When unstrained ZnMoO4 (P2/c) is measured, the highest zone-centre phonon is 878 cm⁻¹ (powder, FT-Raman). zinc molybdate (ZnMoO4) [P2_1/c] ((001)-plane biaxial strain: -0.5%) was studied in DFT (PBEsol) (remark: without LO-TO splitting), where its highest zone-center phonon equals 999 cm⁻¹.
Ca2Co2BSi [Immm] (-3% biaxial strain in (100), no Poisson relaxation) was studied in DFT (PBEsol) (remark: without LO-TO splitting), where its highest zone-center phonon equals 915 cm⁻¹.
ZrTi2S3Se3 [P3m1] was studied in rVV10 (remark: without LO-TO splitting), where its highest zone-center phonon equals 334 cm⁻¹.
VPd [Pmma] (+1.5% axial strain in the [100] direction) was studied in hybrid DFT (HSE06) (remark: without LO-TO splitting), where its highest zone-center phonon equals 229 cm⁻¹.